First-principles data

With RPBE, we obtain for a nanosheet of silver bismuth chloride AgBiCl$_4$ an electron affinity of 4.73 eV.
With DFT-PBEsol, we obtain for tetragonal calcium nickel phosphide Ca$_2$Ni$_6$P$_5$ in I4/mmm, tetragonal (under 2 GPa pressure) a volume of 13.1 Å³/atom.
Calculations on monoclinic Ta-Nb-W compound TaNbW$_2$ in P2/m, monoclinic (-2% axial strain in the [100] direction) with vdW-DF-cx yield a density of states within about 0.2 eV of the Fermi level of 0.644 states/eV per atom.
Calculations on hexagonal AgClInP in P$\bar{6}$m2, hexagonal (under 4 GPa pressure) with DFT-PBE yield a change in volume of -8.027 %.
With rev-vdW-DF2, we obtain for erniggliite (As$_2$S$_6$SnTl$_2$) a volume of 26.2 Å³/atom. Experiment gives it a volume of 25.17 Å³/atom (diffraction).
With DFT-PBEsol, we obtain for monoclinic yttrium scandium aluminum nitride Y$_3$Sc$_2$AlN$_6$ in P2/m, monoclinic a volume of 12.6 Å³/atom.
Calculations on Ga2ScN3 in P63mc with DFT-HSE06 yield a calculated smallest direct gap of 3.237 eV.
Calculations on VPtSSe3 in P3m1 with DFT (LDA) (remark: doubtful: it includes the strain energy of another functional's geometry) yield a formation energy of -0.54 eV/atom.
Calculations on rhombohedral gold thallium oxide AuTlO$_2$ in R$\bar{3}$m, rhombohedral with PW91 yield a density of states within about 0.2 eV of the Fermi level of 0.328 states/eV per atom and a mean Fermi velocity of 3.188 10⁵ m/s.
With DFT-PBEsol, we obtain for rhombohedral AgO$_3$P in R3m, rhombohedral a hole mass (harmonic mean over directions) of 3.323 m_e.
With DFT-PBE, we obtain for cubic O$_3$SrTi in Pm$\bar{3}$m, cubic a bulk modulus of 169 GPa. Measurements on it find a bulk modulus of 172 GPa.
Calculations on monoclinic GeSi$_5$Sn$_2$ in Pm, monoclinic (biaxially strained by +3% in the (100) plane) with SevenNet-l3i5 (machine-learned potential) yield a volume of 25.1 Å³/atom.
With MACE-MPA-0+D3(BJ) (machine-learned potential), we obtain for trigonal Mg$_2$Se$_3$Te$_3$Zn$_4$ in P3m1, trigonal an elastic constant C44 of 13.24 GPa.
Calculations on monoclinic gadolinium cobalt nickel silicide Gd$_2$CoNi$_2$Si$_6$ in P2/m, monoclinic with PBE+U yield a volume of 16.2 Å³/atom.
With PBE+U, we obtain for CsFeBO3 in P212121 a formation energy of -2.23 eV/atom.
With DFT-PBE, we obtain for karrooite (MgO$_5$Ti$_2$) in Cmcm, orthorhombic a calculated band gap of 2.76 eV. As measured, it has a band gap of 3.4 eV (pseudobrookite).
Calculations on cubic Ir-Pb compound IrPb in Pm$\bar{3}$m, cubic with DFT (LDA) (remark: doubtful: it includes the strain energy of another functional's geometry) yield an energy relative to the P6/mmm structure of 296.8 meV/atom.
Calculations on orthorhombic GeHf$_2$O$_8$Sn in Cmmm, orthorhombic (biaxially strained by +1.5% in the (010) plane, cell otherwise fixed) with DFT-PBEsol yield a hole mass (harmonic mean over directions) of 1.745 m_e, an energy relative to the unstrained cell of 9.221 meV/atom and a mean in-plane stress, positive in tension of 8.625 GPa.
With DFT-PBEsol, we obtain for hexagonal scandium gallium aluminum oxide Sc$_2$GaAlO$_6$ in P$\bar{6}$m2, hexagonal (-1.5% axial strain in the [1$\bar{1}$00] direction) a calculated band gap of 3.20 eV.
With DFT-PBE, we obtain for Ba2TiRuO6 in C2/m a formation energy of -2.29 eV/atom.
Calculations on tetragonal In$_2$PSb in P$\bar{4}$m2, tetragonal (+3.6% shear deformation between [100] and [001]) with DFT-r2SCAN yield an energy relative to the unstrained cell of 4.087 meV/atom and a shear stress of 1.211 GPa.
Calculations on GeSi2O6 in C2 with GW (G0W0@PBE) yield a calculated smallest direct gap of 7.880 eV.
Calculations on O$_2$Ti(B) (biaxially strained by +2.4% in the (010) plane) with GFN1-xTB (tight binding) (remark: doubtful) yield an electron effective mass of 2.61 m_e. Experiment gives unstrained TiO2 (anatase, I41/amd) an electron mass of 1 m_e (approximate).
With DFT (LDA), we obtain for monoclinic Ba$_2$Ge$_2$Se$_3$Te$_3$ in Cm, monoclinic a density of states within about 0.2 eV of the Fermi level of 0.356 states/eV per atom.